DFT results

Y2C3N6 [C2/m], Ge substituting for N (site 3 of 3), 1 in 18 by SOGGA (remark: doubtful) → calculated maximum gap around the Fermi energy 0.895 eV
In4P3As [Pm, #6], zinc on the indium site (site 1 of 8), on 1 of 16 sublattice sites by HSE06 → calculated maximum gap around the Fermi energy 1.008 eV, calculated gap between the highest occupied and lowest unoccupied levels 0.000 eV
NbCl3Br [C2/m, #12], neutral xenon interstitial, periodic cell with 30 atoms by HSE06+D3(BJ) → calculated maximum gap around the Fermi energy 1.785 eV, calculated gap between the highest occupied and lowest unoccupied levels 1.785 eV
Cd6S2Se3Te [Cm, #8], phosphorus on the selenium site (site 2 of 3), on 1 of 9 sublattice sites by HSE06 → calculated maximum gap around the Fermi energy 1.161 eV, calculated gap between the highest occupied and lowest unoccupied levels 0.000 eV
cubic perovskite SrSiO3 by DD-PBE0 → calculated maximum gap around the Fermi energy 5.801 eV, calculated gap between the highest occupied and lowest unoccupied levels 5.801 eV
Lu2Te3 [R-3, #148], neutral copper interstitial, periodic cell with 30 atoms by HSE06 → calculated maximum gap around the Fermi energy 1.396 eV, calculated gap between the highest occupied and lowest unoccupied levels 0.000 eV
stannite SnCdCu2Se4 [I-42m, #121] by HSE06 → calculated maximum gap around the Fermi energy 0.698 eV, calculated gap between the highest occupied and lowest unoccupied levels 0.698 eV; vs experiment: band gap = 0.89 eV
Sc4MgCaO8 [R3m, #160], neutral scandium vacancy (6-fold site), periodic cell with 28 atoms by r²SCANh → calculated maximum gap around the Fermi energy 2.918 eV, calculated gap between the highest occupied and lowest unoccupied levels 1.357 eV, cell spin magnetic moment 3 Bohr magnetons, maximum local spin moment 0.783 Bohr magnetons
Zn2SiO4 phase II, zirconium on the zinc site, on 1 of 8 sublattice sites by AM05+U → calculated maximum gap around the Fermi energy 1.750 eV, calculated gap between the highest occupied and lowest unoccupied levels 1.750 eV; vs experiment: undoped Zn2SiO4 (willemite, R-3): band gap = 5.4 eV
InTlRb2O4 [P2/m, #10], neutral rubidium vacancy (site 2 of 2), periodic cell with 32 atoms by HSE06 → calculated maximum gap around the Fermi energy 1.921 eV, calculated gap between the highest occupied and lowest unoccupied levels 0.188 eV, cell spin magnetic moment 1 Bohr magnetons, maximum local spin moment 0.189 Bohr magnetons
tetragonal scheelite VBiO4, zirconium on the bismuth site, on 1 of 4 sublattice sites by HSE06 (remark: doubtful) → calculated maximum gap around the Fermi energy 1.800 eV
LiVF6 [C2/m], neutral F vacancy (site 1 of 2), 32-atom cell by r2SCAN → calculated maximum gap around the Fermi energy 2.974 eV, calculated gap between the highest occupied and lowest unoccupied levels 0.000 eV